{"compound": "α-PbO", "system": "+0.8% uniaxial strain along [100]", "measured": "unstrained PbO (P4/nmm): smallest direct gap 2.84 eV (300 K, optical absorption)", "method": "r2SCAN+SOC", "calculated smallest direct gap [eV]": 2.567}
{"compound": "trigonal LiIrS2", "space_group": "P3m1, No. 156", "method": "DSH", "calculated smallest direct gap [eV]": 2.766}
{"compound": "monoclinic Cd2Sb2O7", "space_group": "C2/m, No. 12", "method": "HSE06 hybrid DFT", "calculated smallest direct gap [eV]": 3.345, "hole mass (harmonic mean over directions) [m_e]": 2.074, "shear modulus (Hill average) [GPa]": 26.20, "Young's modulus (Hill average) [GPa]": 71.52, "Poisson's ratio (Hill average)": 0.365, "longitudinal speed of sound in a polycrystal [km/s]": 4.707}
{"compound": "hexagonal LaAuO2", "space_group": "P63/mmc, No. 194", "method": "TPSSh", "calculated smallest direct gap [eV]": 3.459}
{"compound": "orthorhombic GeSi7", "space_group": "Pmm2, No. 25", "method": "AK13", "calculated smallest direct gap [eV]": 1.664}
{"compound": "monoclinic MgPb3Sn2Te6", "space_group": "C2/m, No. 12", "system": "at 8 GPa", "method": "HISS", "calculated smallest direct gap [eV]": 0.683}
{"compound": "tetragonal InAlN2", "space_group": "P-4m2, No. 115", "system": "at 3 GPa", "measured": "Al0.5In0.5N (alloy, wurtzite, P63mc): optical gap 2.56 eV (film, sputtered on sapphire, degenerate n-type 10^20-10^21 cm-3, Burstein-Moss shifted)", "method": "HSE06@PBE", "calculated smallest direct gap [eV]": 2.348}
{"compound": "tetragonal LiCo2GaS4", "space_group": "I-42m, No. 121", "method": "PBEsol+SOC", "calculated smallest direct gap [eV]": 0.434}
{"compound": "MgCu2SiS4", "space_group": "Pmn21", "system": "+1.5% biaxial strain in the (001) plane, other dimensions held", "measured": "unstrained MgCu2SiS4 (orthorhombic, Pmn21): band gap 3.2 eV", "method": "HSE06 hybrid DFT", "calculated smallest direct gap [eV]": 2.968}
{"compound": "monoclinic Zn5Se3STe", "space_group": "Cm, No. 8", "system": "+2% biaxial strain in the (001) plane, other dimensions held", "method": "GLLB-SC", "calculated smallest direct gap [eV]": 1.641}
{"compound": "hexagonal N", "space_group": "P63/mmc, No. 194", "system": "at 0.5 GPa", "measured": "N2 (Pa-3): optical gap 8.5 eV (film, 6 K, VUV absorption)", "method": "DD-PBE0", "calculated smallest direct gap [eV]": 14.14}
{"compound": "monoclinic Ba2GeS4", "space_group": "P21/m, No. 11", "method": "r2SCAN meta-GGA", "calculated smallest direct gap [eV]": 2.902}
{"compound": "cotunnite-type PbBr2", "system": "at 2 GPa", "measured": "PbBr2 (Pnma) at ambient pressure: band gap 4.1 eV (8 K, two-photon excitation spectroscopy)", "method": "DD-r2SCANH", "calculated smallest direct gap [eV]": 4.596}
{"compound": "monoclinic Ca2Sn3O8", "space_group": "C2/m, No. 12", "system": "+2% uniaxial strain along [010], other dimensions held", "method": "DD-r2SCANH", "calculated smallest direct gap [eV]": 5.840}
{"compound": "tetragonal BiAlO3", "space_group": "P4mm, No. 99", "system": "at 10 GPa", "method": "GGA-PBEsol", "calculated smallest direct gap [eV]": 2.303}
{"compound": "trigonal Mo3SnS6Se2", "space_group": "P3m1, No. 156", "method": "HISS+SOC", "remark": "doubtful", "calculated smallest direct gap [eV]": 1.349}